DFT-LDA run on Ga₂NiCo [P4/mmm] finished: net magnetization = 0.13 Bohr magnetons per atom
MS2 run on Heusler Co₂TiGe finished: net magnetization = 0.50 Bohr magnetons per atom [experiment: saturation moment per atom 0.485 μB (L2_1 Heusler, 5 K, SQUID magnetometry)]
hybrid DFT (HSE06) run on Au₄MnTi [Cmmm] finished: net magnetization = 0.81 Bohr magnetons per atom
DFT-LDA run on Pt₄VMnHf₂ [Cmmm] finished: net magnetization = 0.62 Bohr magnetons per atom
r2SCAN+rVV10 run on FeCu2Ga4 [I4/mmm], on the lattice of FeCu2Al4 (remark: doubtful: the cells may be in different spin or electronic states, so their differences needn't come from the stated change) finished: net magnetization = 0.24 Bohr magnetons per atom
DFT (PBEsol) run on Al₄NiCo₃ [Im3̄m] finished: net magnetization = 0.09 Bohr magnetons per atom
mBEEF run on FeRhAl2 [P4/mmm] finished: net magnetization = 0.07 Bohr magnetons per atom
hybrid DFT (HSE06) run on CuAcF₆ [C2/m], 5 GPa finished: net magnetization = 0.00 Bohr magnetons per atom
DFT-LDA run on MgMnC2O6 [R-3], -1.5% biaxial strain in the (10-10) plane, other dimensions held finished: net magnetization = 0.50 Bohr magnetons per atom
DFT (r2SCAN) run on MnPt₂Fe [C2/m] finished: net magnetization = 2.05 Bohr magnetons per atom
optB88-vdW run on Co₂TiSc [Cmmm] finished: net magnetization = 0.25 Bohr magnetons per atom
DFT (PBEsol) run on Al₄CoPtRh₂ [R3̄m] finished: net magnetization = 0.12 Bohr magnetons per atom
DFT (r2SCAN) run on BaMn2PAs [I4mm] finished: net magnetization = 0.94 Bohr magnetons per atom
rVV10 run on NiGa2S4 [C2/m], -4.5% uniaxial strain along [010] finished: net magnetization = 0.00 Bohr magnetons per atom
hybrid DFT (HSE06) run on Fe₃Si [Fm3̄m], -2.4% uniaxial deformation along [001] finished: net magnetization = 2.05 Bohr magnetons per atom [experiment: unstrained Fe3Si (D0_3, Fm-3m): saturation moment per atom 1.27 μB (6.5 K, bulk, prepared at 800 C)]
r2SCAN+rVV10 run on ZnMgTi₂La₄N₂ [I4/mmm] finished: net magnetization = 0.31 Bohr magnetons per atom
DFT (r2SCAN) run on Rh₉MoCr₂ [P3̄m1] finished: net magnetization = 0.31 Bohr magnetons per atom
DFT (PBEsol) run on FeInB₂O₆ [R3̄], -2% uniaxial deformation along [112̄0] (remark: not the ground state) finished: net magnetization = 0.50 Bohr magnetons per atom
mTASK run on FeAl [Pm-3m] finished: net magnetization = 1.10 Bohr magnetons per atom
r2SCAN+rVV10 run on CoRuF6 [R-3], at 3 GPa finished: net magnetization = 0.62 Bohr magnetons per atom
PBEsol+SOC run on Li3RhO4 [Cmmm] finished: net magnetization = 0.00 Bohr magnetons per atom
DFT (r2SCAN) run on FePt2Ni [P4/mmm], -0.75% uniaxial strain along [001] finished: net magnetization = 1.29 Bohr magnetons per atom
vdW-DF2 run on RuSrTeO₆ [P312], 20 GPa finished: net magnetization = 0.22 Bohr magnetons per atom
DFT (r2SCAN) run on Fe₂LiIO₆ [R3] finished: net magnetization = 0.00 Bohr magnetons per atom
hybrid DFT (HSE06) run on Pd7Ni [Fm-3m] finished: net magnetization = 0.48 Bohr magnetons per atom
MS-B86bl run on CuMnIr₂Mg₈ [P422] (remark: not the ground state) finished: net magnetization = 0.38 Bohr magnetons per atom
DFT (PBEsol) run on CoNi3 [C2/m] finished: net magnetization = 0.88 Bohr magnetons per atom [experiment: CoNi3 (alloy, Fm-3m): saturation moment per atom 0.9625 μB (magnetic induction)]
r2SCANh run on Mg3MnO4 [Pm-3m] finished: net magnetization = 0.00 Bohr magnetons per atom
DFT (PBEsol) run on Zn₃RuFe₂ [P4/mmm] finished: net magnetization = 0.87 Bohr magnetons per atom
DFT (PBEsol) run on Al₃ZnFeMn [I4/mmm], in the unit cell of MnFeAgAl₃ finished: net magnetization = 0.41 Bohr magnetons per atom
DFT (PBEsol) run on L12 Ni₃Mn [Pm3̄m], biaxial ε∥ = +1.6%, (001) plane finished: net magnetization = 1.16 Bohr magnetons per atom [experiment: unstrained Ni3Mn (Cu3Au(L1_2) type, ordered, Pm-3m): saturation moment per atom 1.1 μB (extrapolated to 0 K, highest reported value)]
DFT (r2SCAN) run on TiCoGe [P63/mmc], on the lattice of MnCoGe finished: net magnetization = 0.35 Bohr magnetons per atom